vdW-DF-cx predicts that ordered Cd₀.₅Zn₀.₅WO₄ in No. 3 (-3% (001) biaxial strain, out-of-plane dimension fixed) has an electron effective mass of 2.30 electron masses.
PBE+SOC gives hexagonal WC in No. 187 a formation energy of -0.18 eV per atom. In experiments on it, the formation enthalpy is -40.1 kJ/mol, or -0.208 eV per atom (at 298 K, by combustion calorimetry).